{"formula": "F", "sg": "P6₃/m", "xc": "rVV10", "remark": "doubtful: two programs disagree under rVV10", "mean atomic volume [Å³/atom]": 16}
{"formula": "InAl₄As₄Bi", "sg": "R3m", "xc": "r²SCAN", "electron effective mass m* [m_0]": 0.08}
{"formula": "Sn₂Ag₃Ni₃", "sg": "P6̄m2", "xc": "SevenNet-l3i5 (machine-learned potential)", "mean atomic volume [Å³/atom]": 16}
{"formula": "TiCd", "sg": "P6̄m2", "xc": "r²SCAN", "DOS near EF (about ±0.2 eV) [states/eV per atom]": 0.686, "free-carrier plasma energy averaged over all directions [eV]": 3.544, "in-plane Drude plasma frequency [eV]": 4.311, "Drude plasma energy ħω_p along the c axis [eV]": 0.707, "(ρλ)_avg over directions [10⁻¹⁶ Ω m²]": 19.43, "ρλ figure of merit for basal-plane transport [10⁻¹⁶ Ω m²]": 13.17}
{"formula": "Pt₂Nb₃Ti₃", "sg": "Pmm2", "xc": "SOGGA", "mean atomic volume [Å³/atom]": 16}
{"formula": "B₂NAs", "sg": "R3m", "xc": "r²SCAN", "calculated band gap [eV]": 0.0}
{"formula": "Sn₃ZnMg₂O₆", "sg": "Fmm2", "xc": "r²SCAN", "electron effective mass m* [m_0]": 0.30}
{"formula": "Li2MgTiSe4", "sg": "P2/m", "case": "on the lattice of Li2MgZrSe4", "xc": "HSE06", "calculated band gap [eV]": 0.9}
{"formula": "tetragonal perovskite PbBaO₃", "case": "(100) plane strained biaxially by +1%", "xc": "r²SCAN", "strain energy [meV atom⁻¹]": 1.983, "direction-averaged in-plane stress σip (positive for tension) [GPa]": 1.974}
{"formula": "BaCaGa", "sg": "I4mm", "xc": "PET-OMAD-S (machine-learned potential)", "minimum optical phonon frequency ω_min at the Γ point (imaginary modes negative) [cm⁻¹]": 77.51}
{"formula": "CuNiRuTa", "sg": "Pmmm", "xc": "HSE06", "mean atomic volume [Å³/atom]": 13}
{"formula": "ZrNbCGa", "sg": "P-3m1", "xc": "WC", "DOS near EF (about ±0.2 eV) [states/eV per atom]": 0.305}
{"formula": "InLuSe₂", "sg": "R3m", "case": "(0001) plane strained biaxially by -1%", "xc": "r²SCAN", "strain energy [meV atom⁻¹]": 1.486, "direction-averaged in-plane stress σip (positive for tension) [GPa]": -0.871}
{"formula": "Al₂Ni", "sg": "Fm3̄m", "xc": "BEEF-vdW", "mean atomic volume [Å³/atom]": 15}
{"formula": "CdK₂Br₂Cl₂", "sg": "C2/m", "case": "(001) plane strained biaxially by -1.5%", "xc": "HSE06", "calculated band gap [eV]": 4.5}
{"formula": "NbRbF₃", "sg": "Pm3̄m", "xc": "PBEsol", "remark": "doubtful: a missing or small moment may come from starting with too little spin, or none", "DOS near EF (about ±0.4 eV) [states/eV per atom]": 0.940}
{"formula": "ScK₃Cl₆", "sg": "R3̄", "case": "uniaxial strain ∥ [0001]: +0.8%", "xc": "r²SCAN", "minimum optical phonon frequency ω_min at the Γ point (imaginary modes negative) [cm⁻¹]": 55.43}
{"formula": "KCl₂", "sg": "C2/m", "xc": "PBEsol", "lattice parameter a [angstrom]": 19.60, "lattice parameter b [angstrom]": 4.332, "cell parameter along the c axis [angstrom]": 4.426, "ρ [g cm⁻³]": 1.948, "average nearest-neighbor distance ⟨dNN⟩ [angstrom]": 2.656, "mean Cl NN distance [angstrom]": 2.432}
{"formula": "PbS", "sg": "P4/nmm", "xc": "r²SCAN+rVV10", "ρ [g cm⁻³]": 7.681, "average nearest-neighbor distance ⟨dNN⟩ [angstrom]": 2.837, "lattice parameter a [angstrom]": 5.065, "cell parameter along the c axis [angstrom]": 4.033, "average S-site bond length (4 nearest neighbors) [angstrom]": 2.837, "measured": "PbS (Fm-3m): density 7.5 g/cm³ (300 K)"}
{"formula": "RuNbP", "sg": "F4̄3m", "xc": "rSCAN", "hole effective mass (harmonic mean over directions) [m_0]": 0.607}
{"formula": "PbZn₄GeO₈", "sg": "F4̄3m", "xc": "r²SCAN+rVV10", "mean atomic volume [Å³/atom]": 11}
{"formula": "CaGeSeO₆", "sg": "P312", "xc": "r²SCAN", "E_form [eV atom⁻¹]": -1.7}
{"formula": "CuWSe₂", "sg": "P6₃mc", "xc": "LAK", "DOS near EF (about ±0.2 eV) [states/eV per atom]": 0.400}
{"formula": "Ag₄SrBaGe₂Si₂", "sg": "Amm2", "case": "+4.5% equibiaxial strain in (001), other strain components zero", "xc": "r²SCAN", "average nearest-neighbor distance ⟨dNN⟩ [angstrom]": 2.756, "minimum first-shell distance around Ba [angstrom]": 3.525, "maximum distance from Ba to its first-shell neighbors [angstrom]": 3.603}
{"formula": "Dy₂CN₂O₂", "sg": "P3̄m1", "case": "keeping the La₂CN₂O₂ lattice", "xc": "r²SCAN", "net magnetic moment μ [μ_B/atom]": 1.4}
{"formula": "Sn₂CdMgP₂As₂", "sg": "P1", "case": "uniaxial strain ∥ [100]: +3%", "xc": "r²SCAN", "strain energy [meV atom⁻¹]": 3.805, "tension-positive uniaxial stress [GPa]": 1.582}
{"formula": "AlGa₂Ni₂", "sg": "P3̄m1", "case": "(0001) plane strained biaxially by +0.5%", "xc": "SOGGA", "mean atomic volume [Å³/atom]": 13}
{"formula": "Sr₃OTe₂", "sg": "P3̄m1", "xc": "r²SCAN", "mean atomic volume [Å³/atom]": 30}
{"formula": "PbTe₃", "sg": "P4/mmm", "case": "keeping the SnTe₃ lattice", "xc": "HSE06", "calculated band gap [eV]": 0.0}
{"formula": "Cs2KLa3Te5Se", "sg": "P1", "xc": "PBEsol", "vt (polycrystal) [km s⁻¹]": 1.701, "Debye temperature (elastic) [K]": 165.5}
{"formula": "PdZn₂Ru", "sg": "Cmmm", "xc": "r²SCAN", "DOS near EF (about ±0.4 eV) [states/eV per atom]": 0.788, "frequency of the highest optical mode at Γ in the computed cell [cm⁻¹]": 237.7}
{"formula": "SnS", "sg": "Cmc2₁", "case": "at 1 GPa", "xc": "r²SCAN+rVV10", "mean atomic volume [Å³/atom]": 24, "measured": "SnS (Pnma) at ambient pressure: volume 24.54 Å³/atom (diffraction)"}